compound; space group; case; theory; remark; result; experimental value
KAgF2; P63/mmc; +3% biaxial strain in the (11-20) plane; r2SCAN; without LO-TO splitting; highest phonon wavenumber at q = 0 (without LO–TO splitting) 341 cm-1; -
Cs3SbS3; R3m; -; PET-MAD-S 1.6+D3(BJ) (machine-learned potential); -; "Voigt–Reuss–Hill shear modulus 6.92 GPa; aggregate Young's modulus Y (VRH) 18.06 GPa; elastic stiffness c11 21.03 GPa; elastic stiffness c12 6.57 GPa; elastic stiffness c13 14.78 GPa; elastic stiffness c33 38.77 GPa"; -
Hf2CN4; P-3m1; -; PET-MAD-S 1.6 (machine-learned potential); -; minimum optical phonon frequency ω_min at the Γ point (imaginary modes negative) 114.5 cm-1; -
L12 FePt3; Pm-3m; +3% uniaxial strain along [110]; MACE-MPA-0 (machine-learned potential); not the ground state; atomic volume 15 Å³/atom; unstrained FePt3 (Pm-3m): volume = 14.42 Å³/atom (diffraction)
MgZr3O; Pm-3m; -; MACE-MPA-0 (machine-learned potential); -; "Voigt–Reuss–Hill shear modulus 59.46 GPa; aggregate Young's modulus Y (VRH) 152.6 GPa; elastic stiffness c11 189.8 GPa; elastic stiffness c12 81.18 GPa; elastic stiffness c44 63.16 GPa; polycrystalline Poisson's ratio ν (Hill average) 0.283"; -
ZrNbSiC; P63mc; on the lattice of ZrNbAlC; r2SCAN-L; -; electronic DOS in a window of about ±0.2 eV centered on the Fermi energy 0.421 states/eV per atom; -
V5Al; Cmmm; -; PBEsol+DMFT; -; "largest paramagnetic-state d-shell local moment at long times 0.418 μB; largest instantaneous d-electron local moment 1.958 μB; quasiparticle mass enhancement 1.336"; -
Mg6SnO8; Fm-3m; -; MACE-MPA-0 (machine-learned potential); -; E_form -2.6 eV per atom; -
Ga2AlN3; I-4m2; at 10 GPa; evGW@r2SCAN; -; theoretical Eg (direct) 4.819 eV; Ga2AlN3 (alloy, P63mc): band gap = 4.09 eV (film, photoluminescence peak)
CsCl-type RuAl; -; -0.75% biaxial strain in the (110) plane; HSE06; -; atomic volume 13 Å³/atom; unstrained RuAl (Pm-3m): volume = 13.39 Å³/atom (diffraction)
HfZrS4; P-3m1; +2.25% biaxial strain in the (0001) plane; MACE-MPA-0+D3(BJ) (machine-learned potential); -; atomic volume 23 Å³/atom; -
SrMgZn2Ge2; P-3m1; -; PET-OMAD-S (machine-learned potential); -; incompressibility 55 GPa; -
ScIn2N3; Cmc21; -; r2SCAN; -; atomic volume 15 Å³/atom; -
Mo2CuRh; Pmm2; -; PET-OMat-S (machine-learned potential); -; "Voigt–Reuss–Hill shear modulus 71.34 GPa; aggregate Young's modulus Y (VRH) 193.3 GPa; polycrystalline Poisson's ratio ν (Hill average) 0.355; longitudinal wave speed cL in a polycrystal 5.521 km s⁻¹; transverse acoustic velocity vT in polycrystalline form 2.619 km s⁻¹; Debye temperature derived from elastic moduli 361.4 K"; -
Mg2CdTe3; Cmc21; -; r2SCAN+D3(BJ)-ATM; -; E_form -0.9 eV per atom; -
CdNiC2O6; R-3; +1% biaxial strain in the (0001) plane; TASK; -; magnetic moment per atom 0.2 μB per atom; -